Computed values

When Cd2Hg4Zn6Te5Se7 [C2] is calculated with N12 (remark: doubtful: it includes the strain energy of another functional's geometry), the energy of formation is -0.4 eV/atom. When Hf₅N₄ [#87] is calculated with HSE06, the density of states within about 0.2 eV of the Fermi level is 0.360 states/eV per atom. We ran SG4 on the (001) surface of Zn₆Cu₅Pt [#71] (d_slab = 17.2 Å) (remark: doubtful: it includes the strain energy of another functional's geometry) and found that its surface energy is 1.6 J/m2. When the (010) surface of Al₄Co₂Ru₃Ta [#38] (d_slab = 6.3 Å) is calculated with PBEsol (remark: doubtful), the net moment is 0.0 μB/atom. We ran r2SCAN on Va(Sr)⁰ in Au₆Sr₂Ge₃ [#157] (33-atom cell, chemical potentials of the pure elements) (remark: doubtful) and found that its defect formation energy is 3.6 eV. We ran r2SCAN on the (110) surface of V2Rh3 [Immm] (4.3 Å film) and found that its density of states within about 0.2 eV of the Fermi level is 0.999 states/eV per atom. When the (112̄0) surface of AuAgK₂Te₂ [#187] (d_slab = 4.7 Å) is calculated with r2SCAN, the surface energy is 0.3 J/m2. We ran r2SCAN on Sc(Y)⁰ in Al₃Cu₂NiScY₂ [#38] (36-atom supercell) and found that its mean outward shift of the defect site's first shell of neighbours is -0.071 Å and its largest shift of a host atom is 0.116 Å. When Mn(Mg) in orthorhombic MgGeN₂ [#33] (1 of 8 replaced) is calculated with r2SCAN, the calculated widest gap near the Fermi level is 2.123 eV and the calculated gap between filled and empty levels is 2.123 eV. Measurements on MgGeN2 (Pna21) find a band gap of 4.28 eV (film, optical transmittance). When CuLuO₃ [#62] is calculated with HSE12s+SOC, the calculated smallest direct gap is 2.171 eV. When Znᵢ⁰ in ZnHgMgS₃ [#156] (48-atom cell, chemical potentials of the pure elements) is calculated with MS-PBEl (remark: doubtful: it includes the strain energy of another functional's geometry), the defect formation energy is 1.4 eV. We ran MACE-MPA-0 (machine-learned potential) on Al₃AsP₂ [#9] and found that its shear modulus (Hill average) is 42.50 GPa, its Young's modulus (Hill average) is 110.8 GPa, its highest zone-centre vibration of the computed cell is 409.0 cm⁻¹, its energy of mixing from AlAs and AlP in the F-43m structure is 0.351 meV/atom, its Poisson's ratio (Hill average) is 0.303 and its Vickers hardness (empirical estimate) is 6.417 GPa.